First-principles data

rVV10 run on ordered Ta0.5Nb0.5S2 (space group P-6m2), (3,3) superlattice finished: formation enthalpy = -1.16 eV per atom
DFT (LDA) run on HfCu3 (space group Pm-3m) finished: calculated band gap Eg = 0.00 eV
hybrid DFT (HSE06) run on Ca2SiGeO6 (space group R-3m), 2 + 2 superlattice finished: calculated band gap Eg = 3.96 eV
TASK run on CsGdSeS (space group P2/m), (1,1) superlattice finished: maximum spin magnetic moment on a single atom = 6.770 μB
r2SCAN+rVV10 run on L12 SnNi3 finished: calculated band gap Eg = 0.00 eV; vs experimental value: SnNi3 (P63/mmc): band gap 0 eV (metallic, no gap)
MS-PBEl run on SrCu3Si (space group P4/nmm) finished: density of states within about 0.4 eV of the Fermi energy = 0.420 states/eV per atom
PET-OMat-S (machine-learned potential) run on ordered Ir2Si0.5Ge0.5 (space group Pmc21), (1,1) superlattice finished: incompressibility = 252 GPa
SCAN+rVV10 run on gold(II) fluoride (space group Immm) (remark: doubtful: it includes the strain energy of another functional's geometry) finished: formation enthalpy = -0.88 eV per atom